DFT results

| crystal | space group | case | observed | method | remark | result |
|---|---|---|---|---|---|---|
| GeSiN$_2$O | Cc | +1% uniaxial strain along [010] | - | BLYP | doubtful | direction-averaged hole mass m$_h$ (harmonic mean) 2.774 mₑ |
| titanium(III) nitride | - | +1% biaxial strain in the (001) plane | unstrained TiN (Fm-3m): volume 9.49 Å³/atom (diffraction) | GFN1-xTB (tight binding) | - | atomic volume 9.3 Å3/atom |
| zirconium(IV) silicate | P2$_1$ | on the lattice of ZrTiO4 | - | PBEsol | - | conduction-band effective mass 1.43 mₑ |
| Sb2S3 | - | sheet, +2% uniaxial strain in its plane, at right angles to a shortest lattice vector, other dimensions held | - | LDA | - | energy difference ΔE with respect to the unstrained lattice 0.633 meV atom⁻¹; σ$_{2D}$ (uniaxial, tensile positive) 0.258 N/m |
| TiO2 | P42/nmc | on the lattice of HfO2 | unstrained TiO2 (anatase, I41/amd): hole mass 0.8 m_e (298 K) | GLLB-SC | - | direction-averaged hole mass m$_h$ (harmonic mean) 1.646 mₑ |
| cubic perovskite potassium metaniobate | - | +2% biaxial strain in the (001) plane | - | CHGNet 0.3.0 (machine-learned potential) | - | energy difference ΔE with respect to the unstrained lattice 12.39 meV atom⁻¹; direction-averaged in-plane stress σ$_{ip}$ (positive for tension) 7.183 GPa |
| TiSn2SiO8 | P-1 | - | - | MACE-MPA-0 (machine-learned potential) | without LO-TO splitting | maximum zone-center phonon frequency (no LO-TO splitting) 781 cm-1 |
| AlInN$_2$ | P3m1 | - | - | PBEsol | - | density 5.467 g/cc; average nearest-neighbor distance 1.953 angstrom; cell parameter a 3.307 angstrom; length of lattice vector c 5.447 angstrom; mean first-shell distance ⟨R⟩ for the Al site 1.866 angstrom |
| PtWSi | Cmcm | - | - | r2SCAN | - | electronic DOS in a window of about ±0.2 eV centered on the Fermi energy 0.606 states/eV per atom |
| MoCrN$_2$ | P3m1 | P3m1 order with 19% unlike pairs | - | PBE | - | electronic DOS in a window of about ±0.4 eV centered on the Fermi energy 0.618 states/eV per atom |
| NbScSi$_2$ | Pmc2$_1$ | -1.5% biaxial strain in the (001) plane | - | PW91 | - | electronic DOS in a window of about ±0.2 eV centered on the Fermi energy 0.269 states/eV per atom |
| PbBaGe$_2$O$_6$ | P4/mmm | - | - | MACE-MPA-0 (machine-learned potential) | - | atomic volume 12.3 Å3/atom |